G0W0 from r²SCAN gives bowieite (Rh₂S₃) a minimum direct gap from r²SCAN-based G₀W₀ of 1.01 eV and a direct QP gap minus fundamental QP gap (G_0W_0 from r2SCAN) of 0.00 eV. Experimentally, Rh2S3 (Pbcn) has a band gap of 0.8 eV (orthorhombic, thermal gap). G0W0 from r²SCAN gives AlGeTe₃ (No. 148) (start: r²SCAN) a minimum direct gap from r²SCAN-based G₀W₀ of 2.03 eV and a direct QP gap minus fundamental QP gap (G_0W_0 from r2SCAN) of 0.11 eV. G0W0 from r²SCAN predicts that aluminum rhodium oxide (AlRhO₃) (No. 12) has a minimum direct gap from r²SCAN-based G₀W₀ of 3.37 eV and a direct QP gap minus fundamental QP gap (G_0W_0 from r2SCAN) of 0.04 eV. G0W0 from r²SCAN gives CdIn2Te4 (I-42m) (start: r²SCAN) a minimum direct gap from r²SCAN-based G₀W₀ of 1.58 eV and a direct QP gap minus fundamental QP gap (G_0W_0 from r2SCAN) of 0.00 eV. In experiments on CdIn2Te4 (I-4), the smallest direct gap is 1.25 eV (293 K, unpolarized, optical absorption). G0W0 from r²SCAN gives Cs₂TeSe₂ (No. 44) (start: r²SCAN) a minimum direct gap from r²SCAN-based G₀W₀ of 1.90 eV and a direct QP gap minus fundamental QP gap (G_0W_0 from r2SCAN) of 0.04 eV. G0W0 from r²SCAN predicts that olivine-type Lu₂ZnS₄ has a minimum direct gap from r²SCAN-based G₀W₀ of 3.92 eV and a direct QP gap minus fundamental QP gap (G_0W_0 from r2SCAN) of 0.00 eV. As measured, Lu2ZnS4 (Pnma) has a band gap of 3.7 eV (olivine type). G0W0 from r²SCAN predicts that RbH (P63/mmc) has a minimum direct gap from r²SCAN-based G₀W₀ of 5.88 eV and a direct QP gap minus fundamental QP gap (G_0W_0 from r2SCAN) of 0.18 eV. Measurements on RbH (Fm-3m) find an optical gap of 4.91 eV (at an unstated temperature, by optical transmission). G0W0 from r²SCAN predicts that NaGeNbO5 (Cc) has a minimum direct gap from r²SCAN-based G₀W₀ of 5.42 eV and a direct QP gap minus fundamental QP gap (G_0W_0 from r2SCAN) of 0.00 eV.